First-principles data

According to HSE06 hybrid DFT, Cd2N4VW (#187) has a computed band gap of 0.00 eV.
At the r2SCAN meta-GGA level, BaNiO8Te2 (#148) (magnetic configuration: parallel) shows a largest spin moment on one atom of 1.623 μB.
According to r2SCAN meta-GGA, CCoMnSi2Y2 (#8) has a shortest distance from Co to its first shell of neighbours of 1.825 Å and a longest distance from Co to its first shell of neighbours of 1.825 Å.
At the DSH level, CO2 (P42/mnm) (at 4 GPa) shows an extinction coefficient at 589 nm of 0.000 and an extinction coefficient at 193 nm of 0.000.
At the r2SCAN+D3(BJ) level, POF (P21) (+3.6% uniaxial strain along [001]) (remark: doubtful) shows a hole mass (harmonic mean over directions) of 1.125 m_e.
According to MACE-MPA-0 (machine-learned potential), CrMo2N5W2 (#156) has a volume of 9.7 Å³ per atom.
At the DFT (PBEsol) level, TlCaSbCl6 (P312) (on the lattice of CsCaSbCl6) shows a hole mass (harmonic mean over directions) of 1.931 m_e.
According to r2SCAN meta-GGA, Co10Mn8NiPd (#139) (P = 2.5 GPa) has a density of states within about 0.4 eV of the Fermi level of 0.847 states/eV per atom, a spin polarisation near the Fermi level of 27.65 % and a largest spin moment on one atom of 2.993 μB.
According to PET-MAD-S 1.6 (machine-learned potential), Ge7Si5 (#6) (remark: without LO-TO splitting) has a highest zone-center phonon frequency of 485 cm⁻¹.
At the GFN1-xTB (tight binding) level, C3Ti2V2 (#160) (-1% biaxial strain parallel to (0001)) shows an energy relative to the unstrained cell of 1.264 meV/atom and a mean in-plane stress, positive in tension of -3.277 GPa.
At the WC level, CoMgSc2 (#123) shows a density of states within about 0.2 eV of the Fermi level of 0.720 states/eV per atom, a mean Fermi velocity of 3.518 10⁵ m/s, a spin polarisation near the Fermi level of 0.47 % and a largest spin moment on one atom of 0.586 μB.
At the mBJ level, O8Si2SnZr (#82) (+1.5% biaxial strain parallel to (001)) (remark: doubtful) shows a hole mass (harmonic mean over directions) of 2.030 m_e.
According to MS2, C15 Fe2Zr has a density of states within about 0.2 eV of the Fermi level of 0.645 states/eV per atom, a spin polarisation near the Fermi level of -4.03 % and a largest spin moment on one atom of 2.086 μB. In experiments on it, the ordered moment is 2.11 μB (single crystal, for Fe, 4.2 K, polarized and unpolarized neutron diffraction).
According to HSE06 hybrid DFT, MnNi4Ge6 (I-42m) has a density of states within about 0.4 eV of the Fermi level of 0.323 states/eV per atom, a spin polarisation near the Fermi level of -12.44 % and a largest spin moment on one atom of 4.481 μB.
At the r2SCAN meta-GGA level, In4Al2NAs5 (P3m1) shows a volume of 24.2 Å³ per atom.
At the DFT (PBEsol) level, ClLaO4Sb2 (#123) shows a bulk modulus of 79 GPa.
At the HSE06+D3 level, Al4Ga3InSe8 (#156) shows a volume of 25.8 Å³ per atom.
At the r2SCAN meta-GGA level, FeHfMg4 (#216) (remark: not the ground state) shows a density of states within about 0.2 eV of the Fermi level of 0.566 states/eV per atom, a spin polarisation near the Fermi level of -0.11 % and a largest spin moment on one atom of 3.121 μB.
At the DFT (PBEsol) level, zincblende cadmium oxide shows a bulk modulus of 105 GPa. In experiments on CdO (Fm-3m), the bulk modulus is 140 GPa.
At the PET-MAD-S 1.6 (machine-learned potential) level, Bi2Hf6Sn (#190) shows a bulk modulus of 114 GPa.
According to DFT (PBEsol), MoO6TaV2 (#146) (+1.6% biaxial strain parallel to (0001), zero out-of-plane strain) (remark: doubtful) has an energy relative to the unstrained cell of 7.694 meV/atom and a mean in-plane stress, positive in tension of 7.353 GPa.
At the r2SCAN meta-GGA level, Tl2SiS3 (C2/m) shows a formation energy of -0.71 eV per atom.
At the DFT (PBEsol) level, vanadium monoxide (VO) (#119) shows a volume of 11.2 Å³ per atom. As measured, VO (Fm-3m) has a volume of 8.57 Å³/atom (diffraction).
At the r2SCAN meta-GGA level, Ca2Sc2O5 (C2/m) shows a volume of 13.0 Å³ per atom.